First-principles data

Formula  Space group  System  Functional  Result  expt.
ThPo2O6  Immm  -  r2SCAN  atomic volume 13.9 A^3/atom  -
Ba₃Hf₂O₇  I4/mmm  -  r2SCAN  ε(0) 30.2  -
Au₂S  Pbcm  temperature: 300, carriers: holes, doping: 19  r2SCAN  intrinsic hole–polar-phonon scattering rate at room temperature 3.6 per ps; ε∞ (AMSET input) 7.9  -
Nb5Ga13  Cmmm  -  r2SCAN  atomic volume 15.9 A^3/atom  volume 15.99 Å³/atom (diffraction)
NaSrB5O9  P1  -  r2SCAN+rVV10  calculated Eg^dir 4.30 eV  -
Rb₂CdCr₂O₈·2H₂O  P-1  -  r2SCAN+rVV10  atomic volume 13.4 A^3/atom  -
CdZr(AsO₄)₂  I-4m2  -  HSE06  calculated VBM–CBM gap 5.30 eV  -
Li₃NiNCl  P-6m2  -  r2SCAN  atomic volume 22.1 A^3/atom  -
WSCl₄  P-1  -  r2SCAN+rVV10  E_nonpolar − E_polar 0.0 meV per atom; polarization switching barrier 0.0 meV per atom  -
HTeO₂F  P2₁2₁2₁  -  HSE06 with spin-orbit coupling  Rashba spin-orbit coupling parameter at the top of the valence band in HSE06 0.06 eV Å; HSE06 overall share of conduction-band-edge spins along a single axis 100 %; HSE06 lowest direct band gap minus fundamental band gap, both including spin–orbit coupling 0.08 eV; HSE06 overall share of valence-band-edge spins along a single axis 57 %; valley splitting at the valence band maximum (HSE06) 0.000 meV  -
Be₇SiN₆  Pc  -  r2SCAN  density ρ 2.88 g/cm³; E_hull (compound itself excluded from the hull) 44 meV per atom; cohesive energy Ec 5.51 eV per atom  -
LiRhO₃  R3c  -  r2SCAN  atomic volume 9.6 A^3/atom  -
Pr₂MgAu₄Hg₂  R-3m  -  PBEsol  ΔHf -0.61 eV per atom  -
CdAs₂O₆  P-31m  -  HSE06  atomic volume 11.1 A^3/atom  volume 10.91 Å³/atom (293 K, diffraction)
TmRh₃B₂  P6/mmm  -  r2SCAN  mean linear thermal expansion coefficient at room temperature within the full quasi-harmonic approximation (r2SCAN) 10.9 10⁻⁶/K; absolute ratio of negative- to positive-Grüneisen mode contributions to thermal expansion at room temperature, calculated with r²SCAN 0.0 %  -
CaNiGa₃Ge  I4mm  -  r2SCAN  maximum phonon frequency ω_max at the Gamma point (no NAC) 276 cm-1; lowest optical phonon frequency 57 cm-1; frequency of Ca vibrating in phase with its periodic images 201 cm-1  -
NaSbI₄  C2/m  -  r2SCAN  me* 0.37 mₑ  -
LaNi₄Al  P-6m2  -  r2SCAN  density ρ 7.53 g/cm³; E_hull (compound itself excluded from the hull) 53 meV per atom; cohesive energy Ec 4.72 eV per atom; total density of states (TDOS) at EF 0.59 per eV per atom  -
Li₂CaGeO₄  I-42m  -  HSE06  calculated Eg^dir 6.22 eV; density ρ 3.63 g/cm³; E_hull (compound itself excluded from the hull) -5 meV per atom  -
CaPb3Sn  Cmmm  -  r2SCAN  width of the photon-energy range with indefinite permittivity 0.00 eV; chroma 1; L* colour parameter 91; color coordinate a* -1; b* color value (+ yellow, − blue) 1; lowest of the three principal plasma energies 4.74 eV  -
YAlGe  Cmcm  -  PBEsol, Reuss's bound at 300 K  Reuss-averaged bulk modulus at room temperature (PBEsol) 84 GPa  -
PtBiH  P6₃/mmc  -  the learned potential PET-MAD, at its own relaxed structure and not DFT's  equilibrium volume predicted by a machine-learned interatomic potential 18.54 A^3/atom; E_f (MLIP energies, MLIP-relaxed geometries) 0.144 eV per atom; formation energy with respect to competing phases, with relaxations and energies from the same ML interatomic potential 330 meV per atom  -
LiNbB₄  Pmmm  -  r2SCAN  ΔHf -0.48 eV per atom  -
ZnInPS  P-42₁m  -  HSE06  calculated VBM–CBM gap 1.84 eV  -
Li₂MgSnTe₄  Pc  -  r2SCAN+rVV10  net spin moment 0.00 Bohr magnetons per atom  -
LiZn₂BO₄  Pmc2₁  -  G₀W₀@r2SCAN  G0W0-corrected r2SCAN minimum direct band gap 5.87 eV; G₀W₀/r²SCAN gap difference Eg(direct) − Eg(fundamental) 0.18 eV  -
HfClF₃  P-1  -  rev-vdW-DF2  calculated Eg^dir 4.26 eV  -
LiSrP  P63/mmc  -  r2SCAN  density ρ 3.13 g/cm³; E_hull (compound itself excluded from the hull) -69 meV per atom; cohesive energy Ec 3.41 eV per atom  -
TlBiTe₂  R-3m  -  r2SCAN  electron density-of-states effective mass 0.15 mₑ; smallest principal electron effective mass from r2SCAN 0.13 mₑ; largest principal electron effective mass (r²SCAN) 0.27 mₑ; splitting between the lowest and next conduction bands at the conduction band minimum 0.62 eV; m*_DOS,h 0.47 mₑ; effective hole mass mh* along the direction of smallest mass 0.16 mₑ  -
LiCu2P  Fm-3m  -  r2SCAN  density ρ 5.88 g/cm³; cohesive energy Ec 3.42 eV per atom; total density of states (TDOS) at EF 0.033 per eV per atom  -
CsNaSn₂P₂  P-3m1  -  optB88-vdW  ΔHf -0.36 eV per atom  -
CaZnSn  P6₃mc  -  r2SCAN  ΔHf -0.59 eV per atom  -